Computed values

MACE-MPA-0 (machine-learned potential) predicts that Ti (P6/mmm) (+1.6% biaxial strain in the (11-20) plane) (remark: without LO-TO splitting) has a top zone-centre optical mode of 170 cm-1.
PET-OMat-S (machine-learned potential) predicts that SiMoTa2O8 (P-4m2, tetragonal) (remark: without LO-TO splitting) has a top zone-centre optical mode of 690 cm-1.
DFT-PBEsol gives InGaAlSb3 (P3m1) (+2.4% uniaxial strain along [11-20]) (remark: without LO-TO splitting) a top zone-centre optical mode of 309 cm-1.
PET-OMAD-S (machine-learned potential) predicts that Mg2Sb (Fm-3m, cubic) (remark: without LO-TO splitting) has a top zone-centre optical mode of 176 cm-1.
DFT-PBE gives Mg2SSe (P-4m2) (+3.6% biaxial strain in the (001) plane) (remark: without LO-TO splitting) a top zone-centre optical mode of 303 cm-1.
DFT (LDA) gives CdCl2 (R-3m, rhombohedral) (remark: without LO-TO splitting) a top zone-centre optical mode of 234 cm-1.
PET-MAD-S 1.6 (machine-learned potential) gives SbVC2 (P6_3mc, hexagonal) (remark: without LO-TO splitting) a top zone-centre optical mode of 632 cm-1.
PET-OMat-S (machine-learned potential) predicts that alpha-Gd (remark: without LO-TO splitting) has a top zone-centre optical mode of 85 cm-1.
MACE-MPA-0 (machine-learned potential) predicts that a 2D slab of WSSe (+3% biaxial strain in its plane) (remark: without LO-TO splitting) has a top zone-centre optical mode of 382 cm-1.
PET-OMat-S (machine-learned potential) predicts that a 2D slab of TiTe2 (remark: without LO-TO splitting) has a top zone-centre optical mode of 254 cm-1.
DFT (LDA) predicts that ordered ZrS1.5Se0.5 (P3m1, trigonal) (remark: without LO-TO splitting) has a top zone-centre optical mode of 339 cm-1.
PET-MAD-S 1.6 (machine-learned potential) gives half-Heusler YPdBi (remark: without LO-TO splitting) a top zone-centre optical mode of 157 cm-1.
revPBE gives galena (PbS) (Fm-3m, cubic) (remark: doubtful: the differences between the cells may be largely numerical noise or rounding; without LO-TO splitting) a top zone-centre optical mode of 61 cm-1. Experimentally, it has a highest zone-centre phonon of 65 cm⁻¹ (at 300 K).
EAM (force field) predicts that B2 CoAl (on the lattice of CoFe) (remark: without LO-TO splitting) has a top zone-centre optical mode of 363 cm-1.
DFT-PBE predicts that TiSiC2 (P3m1) (+3.6% biaxial strain in the (0001) plane) (remark: without LO-TO splitting) has a top zone-centre optical mode of 794 cm-1.
DFT (LDA) gives GeSi2 (P-3m1, trigonal) (remark: without LO-TO splitting) a top zone-centre optical mode of 501 cm-1.
SevenNet-0 (machine-learned potential) predicts that a 2D slab of WVS4 (+2.4% biaxial strain in its plane) (remark: without LO-TO splitting) has a top zone-centre optical mode of 382 cm-1.
r2SCAN+D3(BJ) predicts that AgAlSSe (R3m, rhombohedral) (-1.5% biaxial strain in the (0001) plane) (remark: without LO-TO splitting) has a top zone-centre optical mode of 564 cm-1.
SevenNet-0 (machine-learned potential) gives NaInPCl (P-6m2) (remark: without LO-TO splitting) a top zone-centre optical mode of 352 cm-1.
MACE-MPA-0 (machine-learned potential) gives Nb3WPt4Si4 (Pm, monoclinic) (remark: without LO-TO splitting) a top zone-centre optical mode of 380 cm-1.
DFT-PBE predicts that CaTiO2Te (P3m1, trigonal) (+6.75% shear strain between [0001] and [1-100]) (remark: without LO-TO splitting) has a top zone-centre optical mode of 552 cm-1.
DFT-PBEsol predicts that ordered Ge0.75Si0.25 (R3m, rhombohedral) (remark: without LO-TO splitting) has a top zone-centre optical mode of 394 cm-1.
DFT-PBE gives Al2AsP (P3m1) (remark: without LO-TO splitting) a top zone-centre optical mode of 405 cm-1.
PET-OMat-S+D3(BJ) (machine-learned potential) gives In3GaSe3S (P3m1, trigonal) (-3% biaxial strain in the (0001) plane) (remark: without LO-TO splitting) a top zone-centre optical mode of 293 cm-1.
PET-MAD-S 1.6 (machine-learned potential) predicts that NbC (P6_3/mmc, hexagonal) (remark: without LO-TO splitting) has a top zone-centre optical mode of 788 cm-1.
PET-MAD-S 1.6 (machine-learned potential) predicts that AuCNS (P6_3mc, hexagonal) (remark: without LO-TO splitting) has a top zone-centre optical mode of 2124 cm-1.
CHGNet 0.3.0 (machine-learned potential) predicts that NbAs (I41md) (+2.4% biaxial strain in the (001) plane, other dimensions held) (remark: without LO-TO splitting) has a top zone-centre optical mode of 143 cm-1. Experiment gives NbAs (I41md) a highest zone-centre phonon of 268 cm⁻¹ (at room temperature, by Raman spectroscopy, on a single crystal).
CHGNet 0.3.0 (machine-learned potential) gives LaAg2 (P6/mmm, hexagonal) (remark: without LO-TO splitting) a top zone-centre optical mode of 124 cm-1.
DFT-r2SCAN predicts that InAlSb2 (P-4m2) (+2.4% uniaxial strain along [001]) (remark: without LO-TO splitting) has a top zone-centre optical mode of 312 cm-1.
DFT-PBEsol gives AlCd2 (I4/mmm) (remark: without LO-TO splitting) a top zone-centre optical mode of 272 cm-1.
DFT-PBEsol predicts that lonsdaleite Ge (+1.2% shear strain between [11-20] and [0001]) (remark: without LO-TO splitting) has a top zone-centre optical mode of 288 cm-1. Experimentally, unstrained Ge (4-layer polytype, P63/mmc) has a highest zone-centre phonon of 299 cm⁻¹ (powder, Raman).
PET-OMat-S (machine-learned potential) predicts that In3Ga2AlSb6 (P3m1, trigonal) (remark: without LO-TO splitting) has a top zone-centre optical mode of 293 cm-1.